{"formula": "BrI", "sg": "Cmcm, orthorhombic", "case": "-1% biaxial strain in the (001) plane", "xc": "revPBE0", "calculated minimum direct energy gap [eV]": 3.243}
{"formula": "Ir3AlB", "sg": "R-3m", "xc": "MACE-MPA-0 (machine-learned potential)", "remark": "without LO-TO splitting", "highest phonon wavenumber at q = 0 (without LO–TO splitting) [cm^-1]": 641}
{"formula": "WMo₂S₅Te", "sg": "P3m1, trigonal", "xc": "rev-vdW-DF2", "lowest zone-center optical phonon frequency (negative if imaginary) [cm^-1]": 23.24}
{"formula": "AlHf₂NbO₈ (aluminum hafnium niobium oxide)", "sg": "I4̄m2, tetragonal", "case": "-0.8% biaxial strain in the (001) plane", "xc": "AM05", "total energy per atom referenced to zero strain [meV/atom]": 2.079, "mean in-plane stress (negative in compression) [GPa]": -3.011}
{"formula": "zirconium trisulfide (ZrS₃)", "sg": "Cmcm, orthorhombic", "case": "at 4.5 GPa", "xc": "rev-vdW-DF2", "remark": "doubtful", "harmonic mean of the directional hole effective masses [m_0]": 1.358, "experiment": "ZrS3 (P21/m) at ambient pressure: hole mass = 0.49 m_e (along a, nano-ARPES)"}
{"formula": "ordered Rb₀.₈Cs₀.₂H", "sg": "R3̄m, rhombohedral", "xc": "SevenNet-0 (machine-learned potential)", "elastic stiffness constant C44 [GPa]": 7.41, "polycrystalline Poisson's ratio ν (Hill average)": 0.300, "longitudinal acoustic velocity (polycrystalline average) [km s⁻¹]": 3.017, "polycrystalline transverse sound velocity [km s⁻¹]": 1.612, "Debye temperature derived from elastic moduli [K]": 174.3}
{"formula": "SnGeSSe₃", "sg": "P3m1, trigonal", "case": "+0.8% biaxial strain in the (0001) plane", "xc": "HSE12s", "calculated minimum direct energy gap [eV]": 1.101}
{"formula": "SbNO₂F₆", "sg": "Cmmm, orthorhombic", "xc": "DD-r2SCANH", "calculated band gap [eV]": 10.04}
{"formula": "Hg3Zn3S4Se2", "sg": "P3m1", "xc": "r²SCAN", "calculated minimum direct energy gap [eV]": 0.193}
{"formula": "intermetallic MgSn₂Bi₂", "sg": "R3̄m, rhombohedral", "xc": "PET-MAD-S 1.6 (machine-learned potential)", "formation enthalpy [eV/atom]": 0.01}
{"formula": "intermetallic CaZn₂Ga", "sg": "R3̄m, rhombohedral", "case": "on the lattice of CaCu2Ga", "xc": "HSE", "calculated band gap [eV]": 0.00}
{"formula": "SrPb₂Te₃ (strontium lead telluride)", "sg": "Immm, orthorhombic", "case": "on the lattice of SrSn2Te3", "xc": "r²SCAN", "G_VRH [GPa]": 24.67, "E_VRH [GPa]": 63.11, "polycrystalline Poisson's ratio ν (Hill average)": 0.279, "longitudinal acoustic velocity (polycrystalline average) [km s⁻¹]": 3.366, "polycrystalline transverse sound velocity [km s⁻¹]": 1.864}
{"formula": "Sn6C5Si5", "sg": "P3m1", "xc": "GGA-PBEsol", "formation enthalpy [eV/atom]": 0.66}
{"formula": "orthorhombic tungsten monoboride", "case": "-0.8% uniaxial strain along [010]", "xc": "r²SCAN", "volume per atom [Å³ per atom]": 10.3, "experiment": "unstrained WB (I41/amd): volume = 10.27 Å³/atom (diffraction)"}
{"formula": "LiIrSi₂O₆", "sg": "R3, rhombohedral", "xc": "r²SCAN", "electron effective mass [m_0]": 2.04}
{"formula": "Zr₃TaC₂N₂", "sg": "R3̄m, rhombohedral", "case": "+2% biaxial strain in the (0001) plane, other dimensions held", "xc": "r²SCAN", "mean nearest-neighbour distance [Å]": 2.306, "minimum first-shell coordination distance d_min of Zr [Å]": 2.313, "first-shell Zr bond distance (max.) [Å]": 2.373}
{"formula": "hafnium triselenide (HfSe₃)", "sg": "P2₁/m, monoclinic", "case": "+1% uniaxial strain along [100]", "xc": "HSE06+D3", "volume per atom [Å³ per atom]": 23.9}
{"formula": "intermetallic Ta₄CoNi", "sg": "F222, orthorhombic", "xc": "MS-B86bl", "density of states N(E) averaged over approximately E_F ± 0.4 eV [states/eV per atom]": 0.888}
{"formula": "Mg₂NiO₄ (magnesium nickel oxide)", "sg": "Imma, orthorhombic", "xc": "BEEF-vdW", "remark": "doubtful: the gap is so narrow that the bands may be crossed or inverted", "calculated minimum direct energy gap [eV]": 0.407}
{"formula": "Ga5Al2Sb7", "sg": "I-4m2", "xc": "PET-MAD-S 1.6+D3(BJ) (machine-learned potential)", "formation enthalpy [eV/atom]": -0.22}
{"formula": "ZrGaNi6", "sg": "P4/mmm", "xc": "r²SCAN", "elastic stiffness constant C33 [GPa]": 262.6, "elastic stiffness constant C44 [GPa]": 114.9, "polycrystalline Poisson's ratio ν (Hill average)": 0.329, "longitudinal acoustic velocity (polycrystalline average) [km s⁻¹]": 5.739, "polycrystalline transverse sound velocity [km s⁻¹]": 2.899, "Debye temperature derived from elastic moduli [K]": 423.4}
{"formula": "La₃In₃ZrTe₈ (lanthanum indium zirconium telluride)", "sg": "R3̄m, rhombohedral", "case": "on the lattice of Y3In3ZrTe8", "xc": "AM05", "density of states N(E) averaged over approximately E_F ± 0.4 eV [states/eV per atom]": 0.142}
{"formula": "intermetallic Nb₃Co", "sg": "P4/mmm, tetragonal", "xc": "AM05+SOC", "calculated band gap [eV]": 0.00}
{"formula": "Ba₃IrO₆ (barium iridium oxide)", "sg": "C2/m, monoclinic", "case": "+1.2% biaxial strain in the (010) plane", "xc": "r²SCAN", "mean in-plane stress (negative in compression) [GPa]": 1.737}